First-principles data

When HgIn4As4S in R3m, rhombohedral is calculated with PET-OMAD-S (machine-learned potential), the mean atomic volume is 27.8 Å³ per atom.
We ran HSE06 on Ca2BO3F in R-3c, rhombohedral and found that its mean atomic volume is 22.1 Å³ per atom.
When ordered MoTe1.25S0.75 in Cm, monoclinic is calculated with r2SCAN+rVV10, the mean atomic volume is 22.9 Å³ per atom.
In experiments on C20H20AsF6O4S12 (P-1) at ambient pressure, the volume is 12.47 Å³/atom (293 K, diffraction). We ran HSE06+D3(BJ) on C20H20AsF6O4S12 in P-1, triclinic (under 3 GPa) and found that its mean atomic volume is 10.2 Å³ per atom.